First-principles data

orthorhombic BaMnF4 [Cmc2_1, #36] by r2SCAN+U => isotropic shear modulus 23.6 GPa, isotropic Young's modulus 62.4 GPa, isotropic Poisson's ratio 0.320, elastic constant C11 143 GPa, elastic constant C12 39.6 GPa, elastic constant C13 59.1 GPa
CeCu2Si2 [I4/mmm] by rVV10 => isotropic shear modulus 70.7 GPa, isotropic Young's modulus 175 GPa, isotropic Poisson's ratio 0.238, elastic constant C11 201 GPa, elastic constant C12 49.9 GPa, elastic constant C13 79.8 GPa
geikielite (MgTiO3) [R-3, #148] by r2SCAN0 => isotropic shear modulus 103 GPa, isotropic Young's modulus 262 GPa, isotropic Poisson's ratio 0.273, elastic constant C11 373 GPa, elastic constant C12 157 GPa, elastic constant C13 96.5 GPa
B2 TmCd by SCAN => isotropic shear modulus 32.9 GPa, isotropic Young's modulus 85.3 GPa, isotropic Poisson's ratio 0.295, elastic constant C11 91.4 GPa, elastic constant C12 58.4 GPa, elastic constant C13 58.4 GPa
antifluorite Mg2Pb by AM05 => isotropic shear modulus 24.8 GPa, isotropic Young's modulus 61.0 GPa, isotropic Poisson's ratio 0.230, elastic constant C11 65.2 GPa, elastic constant C12 23.9 GPa, elastic constant C13 23.9 GPa [measured: shear modulus = 28.4 GPa (Voigt average from measured stiffnesses), Young's modulus = 68.2 GPa, Poisson's ratio = 0.21, C11 = 71.7 GPa, C12 = 22.1 GPa]
RbCaF3 [Pm-3m] by optB86b-vdW => isotropic shear modulus 29.1 GPa, isotropic Young's modulus 73.8 GPa, isotropic Poisson's ratio 0.267, elastic constant C11 116 GPa, elastic constant C12 21.5 GPa, elastic constant C13 21.5 GPa [measured: shear modulus = 27.28 GPa (cubic perovskite, 298 K, Hill average of measured single-crystal elastic constants, ultrasonic pulse), Poisson's ratio = 0.27 (cubic perovskite, 298 K, Hill average of measured single-crystal elastic constants, ultrasonic pulse)]
hcp Ho by LDA => isotropic shear modulus 28.1 GPa, isotropic Young's modulus 70.4 GPa, isotropic Poisson's ratio 0.253, elastic constant C11 83.6 GPa, elastic constant C12 25.0 GPa, elastic constant C13 28.7 GPa [measured: shear modulus = 27.85 GPa (averaged experimental value referred to 0 K), Young's modulus = 67.1 GPa (293 K), Poisson's ratio = 0.231 (298 K), C11 = 76.12 GPa (α, hcp, single crystal, 300 K, adiabatic), C12 = 25.6 GPa (295 K, measured values compiled by Hearmon), C13 = 21.5 GPa (hcp, 300 K)]
rutile-type ZnF2 by rev-vdW-DF2 => isotropic shear modulus 34.5 GPa, isotropic Young's modulus 93.4 GPa, isotropic Poisson's ratio 0.352, elastic constant C11 120 GPa, elastic constant C12 93.2 GPa, elastic constant C13 87.6 GPa [measured: shear modulus = 39.4 GPa, Poisson's ratio = 0.334 (rutile, 296 K, Hill average from single-crystal elastic constants, ultrasonic pulse), C11 = 125.5 GPa, C12 = 91.8 GPa, C13 = 83 GPa]
hexagonal Bi2Ge3O9 [P6_3/m, #176] by LAK => isotropic shear modulus 36.1 GPa, isotropic Young's modulus 87.2 GPa, isotropic Poisson's ratio 0.208, elastic constant C11 106 GPa, elastic constant C12 23.1 GPa, elastic constant C13 27.8 GPa
hcp Tm [P63/mmc] by PBE+D3 => isotropic shear modulus 32.9 GPa, isotropic Young's modulus 80.2 GPa, isotropic Poisson's ratio 0.220, elastic constant C11 92.0 GPa, elastic constant C12 27.7 GPa, elastic constant C13 23.3 GPa [measured: shear modulus = 30.4 GPa, Young's modulus = 73.9 GPa (hcp), Poisson's ratio = 0.217 (hcp), C11 = 92.5 GPa (ultrasonic velocities at room temperature), C12 = 33.5 GPa (ultrasonic velocities at room temperature)]
Bi12TiO20 [I23] by revPBE => isotropic shear modulus 16.7 GPa, isotropic Young's modulus 43.9 GPa, isotropic Poisson's ratio 0.314, elastic constant C11 83.3 GPa, elastic constant C12 17.2 GPa, elastic constant C13 17.2 GPa [measured: C11 = 112 GPa (295 K, piezoelectric resonance), C12 = 28 GPa (295 K)]
filled skutterudite LaRu4Sb12 by PBE+D3 => isotropic shear modulus 52.9 GPa, isotropic Young's modulus 136 GPa, isotropic Poisson's ratio 0.285, elastic constant C11 209 GPa, elastic constant C12 53.9 GPa, elastic constant C13 53.9 GPa [measured: C11 = 167.6 GPa (single crystal, 77 K, ultrasound)]
skutterudite IrAs3 by revPBE => isotropic shear modulus 82.8 GPa, isotropic Young's modulus 203 GPa, isotropic Poisson's ratio 0.227, elastic constant C11 244 GPa, elastic constant C12 64.5 GPa, elastic constant C13 64.5 GPa
aragonite-type SrCO3 by vdW-DF2 => isotropic shear modulus 29.7 GPa, isotropic Young's modulus 76.4 GPa, isotropic Poisson's ratio 0.288, elastic constant C11 75.5 GPa, elastic constant C12 32.3 GPa, elastic constant C13 40.5 GPa [measured: shear modulus = 32 GPa (strontianite (aragonite type), single crystal, 298 K, aggregate from single-crystal stiffnesses, Brillouin spectroscopy)]
rock-salt PbSe [Fm-3m] by MS2 => isotropic shear modulus 29.8 GPa, isotropic Young's modulus 75.5 GPa, isotropic Poisson's ratio 0.266, elastic constant C11 137 GPa, elastic constant C12 12.0 GPa, elastic constant C13 12.0 GPa [measured: shear modulus = 26.2 GPa (isotropic average of measured elastic constants), Young's modulus = 66.9 GPa (clausthalite), Poisson's ratio = 0.27 (polycrystal), C11 = 123.7 GPa (300 K), C12 = 19 GPa (300 K)]
cubic EuTiO3 [Pm-3m, #221] by B3LYP => isotropic shear modulus 113 GPa, isotropic Young's modulus 281 GPa, isotropic Poisson's ratio 0.247, elastic constant C11 333 GPa, elastic constant C12 112 GPa, elastic constant C13 112 GPa [measured: Young's modulus = 280 GPa (from the resonant ultrasound elastic moduli of Li et al.), C11 = 307.2 GPa (cubic perovskite, single crystal, 288 K, resonant ultrasound spectroscopy), C12 = 107.1 GPa (at 288 K, by resonant ultrasound spectroscopy, on a single crystal)]
cubic NbFeSb [F-43m, #216] by r2SCAN => isotropic shear modulus 89.1 GPa, elastic constant C12 97.2 GPa, elastic constant C13 97.2 GPa
barite (BaSO4) by PBE+D3 => isotropic shear modulus 17.5 GPa, isotropic Young's modulus 47.5 GPa, isotropic Poisson's ratio 0.357, elastic constant C11 91.0 GPa, elastic constant C12 48.2 GPa, elastic constant C13 34.7 GPa [measured: shear modulus = 22.8 GPa (295 K, Voigt-Reuss-Hill average of measured elastic constants), Young's modulus = 57.8 GPa (barite, polycrystal, natural massive barite), Poisson's ratio = 0.31 (barite, isotropic polycrystal average)]
C15 ZrCr2 [Fd-3m, #227] by r2SCAN+D4 => isotropic shear modulus 58.1 GPa, isotropic Young's modulus 138 GPa, isotropic Poisson's ratio 0.184
antifluorite Be2B [Fm-3m] by r2SCAN => isotropic shear modulus 120 GPa, isotropic Young's modulus 283 GPa, isotropic Poisson's ratio 0.181, elastic constant C11 271 GPa, elastic constant C12 86.6 GPa, elastic constant C13 86.6 GPa [measured: shear modulus = 123 GPa (ceramic, ultrasonic velocity)]
ZrSiS [P4/nmm] by PBEsol => isotropic shear modulus 97.1 GPa, isotropic Young's modulus 237 GPa, isotropic Poisson's ratio 0.220, elastic constant C11 273 GPa, elastic constant C12 83.5 GPa, elastic constant C13 82.5 GPa
rock-salt NaBr by optB88-vdW => isotropic shear modulus 13.5 GPa, isotropic Young's modulus 33.7 GPa, isotropic Poisson's ratio 0.252, elastic constant C11 49.1 GPa, elastic constant C12 9.4 GPa, elastic constant C13 9.4 GPa [measured: shear modulus = 11 GPa (cubic, 293 K, polycrystalline average calculated from single-crystal elastic data), Young's modulus = 29 GPa, Poisson's ratio = 0.26 (cubic, 293 K, polycrystal average from single-crystal data), C11 = 39.7 GPa (300 K), C12 = 9.7 GPa (rock-salt, single crystal, 293 K)]
orthorhombic Si2ON2 [Cmc2_1, #36] by RPBE => isotropic shear modulus 93.6 GPa, isotropic Young's modulus 227 GPa, isotropic Poisson's ratio 0.214, elastic constant C11 306 GPa, elastic constant C12 82.0 GPa, elastic constant C13 52.8 GPa [measured: shear modulus = 100 GPa (ceramic, extrapolated to zero porosity, MgO additive, ultrasonic phase comparison), Young's modulus = 220 GPa (ceramic, hot-pressed), Poisson's ratio = 0.2 (ceramic, extrapolated to zero porosity, MgO additive, ultrasonic phase comparison)]
orthorhombic Fe4O5 [Cmcm, #63] by RPBE => isotropic shear modulus 50.5 GPa, isotropic Young's modulus 137 GPa, isotropic Poisson's ratio 0.357, elastic constant C11 274 GPa, elastic constant C12 118 GPa, elastic constant C13 106 GPa